Simulation summary

According to r²SCAN, trigonal InGaTeO6 (P-31c, #163) (at T = 600 K) has an a-axis phonon thermal conductivity κph of 6.6 W/m·K, a lattice thermal conductivity along [010] of 6.6 W/m·K and a LTC along the c-axis of 6.1 W/m·K.
At the r²SCAN+rVV10 level, defect chalcopyrite CdAl2Te4 (at T = 300 K) shows an a-axis phonon thermal conductivity κph of 3.5 W/m·K, a lattice thermal conductivity along [010] of 3.5 W/m·K and a LTC along the c-axis of 3.8 W/m·K.
At the r²SCAN+rVV10 level, tetragonal BiMgO2F (P4mm, #99) (at T = 300 K) shows an a-axis phonon thermal conductivity κph of 9.6 W/m·K, a lattice thermal conductivity along [010] of 9.6 W/m·K and a LTC along the c-axis of 3.7 W/m·K.
At the r²SCAN level, tetragonal Nd2MoO6 (I41/acd, #142) (at T = 300 K) shows a lattice component of thermal conductivity (κl) of 3.1 W/m·K, an isotopically pure lattice thermal conductivity of 3.2 W/m·K, a lattice contribution to the thermal conductivity with 100 nm grains of 2.7 W/m·K, a thermal diffusivity of the lattice of 1.4 mm²/s, a heat capacity at constant volume (Cv) of 2.25 MJ/(m³ K) and a heat-capacity-weighted relative anharmonic linewidth (% of phonon frequency) of 3.0.
According to r²SCAN+rVV10, trigonal CaMg5Sb4 (P-3m1, #164) (at T = 300 K) has an a-axis phonon thermal conductivity κph of 1.8 W/m·K, a lattice thermal conductivity along [010] of 1.8 W/m·K and a LTC along the c-axis of 1.8 W/m·K.
According to r²SCAN+rVV10, orthorhombic dicesium trisulfide (Cmc21, #36) (at T = 300 K) has an a-axis phonon thermal conductivity κph of 0.68 W/m·K, a lattice thermal conductivity along [010] of 0.80 W/m·K and a LTC along the c-axis of 0.57 W/m·K.
At the r²SCAN level, PrZnSbO (P4/nmm) (at 600 K) shows an a-axis phonon thermal conductivity κph of 2.1 W/m·K, a lattice thermal conductivity along [010] of 2.1 W/m·K and a LTC along the c-axis of 0.87 W/m·K.
According to r²SCAN+rVV10, tetragonal Sr2CuO2Br2 (I4/mmm, #139) (at T = 300 K) has a lattice component of thermal conductivity (κl) of 4.0 W/m·K, an isotopically pure lattice thermal conductivity of 4.1 W/m·K, a lattice contribution to the thermal conductivity with 100 nm grains of 3.2 W/m·K, a thermal diffusivity of the lattice of 2.1 mm²/s, a heat capacity at constant volume (Cv) of 1.94 MJ/(m³ K) and a heat-capacity-weighted relative anharmonic linewidth (% of phonon frequency) of 2.5.
According to r²SCAN, CuAuAl2O4 (P-6m2) (at 300 K) has an a-axis phonon thermal conductivity κph of 39 W/m·K, a lattice thermal conductivity along [010] of 39 W/m·K and a LTC along the c-axis of 26 W/m·K.
At the r²SCAN level, monoclinic RbSmP4O12 (C2/c, #15) (at T = 300 K) shows an a-axis phonon thermal conductivity κph of 1.5 W/m·K, a lattice thermal conductivity along [010] of 1.4 W/m·K and a LTC along the c-axis of 1.2 W/m·K.
According to r²SCAN+rVV10, rhombohedral scandium trichloride (R-3, #148) (at T = 600 K) has an a-axis phonon thermal conductivity κph of 1.8 W/m·K and a lattice thermal conductivity along [010] of 1.8 W/m·K.
At the r²SCAN level, inverse spinel magnesium indate (Imma, #74) (at T = 300 K) shows a lattice component of thermal conductivity (κl) of 20 W/m·K, an isotopically pure lattice thermal conductivity of 20 W/m·K, a lattice contribution to the thermal conductivity with 100 nm grains of 8.4 W/m·K, a thermal diffusivity of the lattice of 7.6 mm²/s, a heat capacity at constant volume (Cv) of 2.58 MJ/(m³ K) and a heat-capacity-weighted relative anharmonic linewidth (% of phonon frequency) of 1.3.
When Cu2O (Pn-3m) is measured, the thermal conductivity is 5.6 W/(m K) (single crystal, 300 K) and the thermal conductivity is 0.0558 W/(cm K) (299.6 K, 99.96% pure, large single crystal). At the r²SCAN level, tetragonal dicopper oxide (I41/amd, #141) (at T = 300 K) shows an a-axis phonon thermal conductivity κph of 3.4 W/m·K, a lattice thermal conductivity along [010] of 3.4 W/m·K and a LTC along the c-axis of 0.89 W/m·K.
At the r²SCAN level, monoclinic Ba2Ca(BO3)2 (C2/m, #12) (at T = 600 K) shows a lattice component of thermal conductivity (κl) of 1.4 W/m·K, an isotopically pure lattice thermal conductivity of 1.4 W/m·K, a lattice contribution to the thermal conductivity with 100 nm grains of 1.3 W/m·K, a thermal diffusivity of the lattice of 0.55 mm²/s, a heat capacity at constant volume (Cv) of 2.62 MJ/(m³ K) and a heat-capacity-weighted relative anharmonic linewidth (% of phonon frequency) of 6.8.
At the r²SCAN level, Nb2Co7 (Fmmm) (at 300 K) (remark: metallic, and in good metals electrons carry most of the heat; the lattice part leaves out scattering by electrons, so may be too high) shows an a-axis phonon thermal conductivity κph of 12 W/m·K, a lattice thermal conductivity along [010] of 10 W/m·K and a LTC along the c-axis of 9.4 W/m·K.
At the r²SCAN+U level, trigonal MnGeTeO6 (P312, #149) (at T = 600 K) shows an a-axis phonon thermal conductivity κph of 6.1 W/m·K, a lattice thermal conductivity along [010] of 6.1 W/m·K and a LTC along the c-axis of 3.0 W/m·K.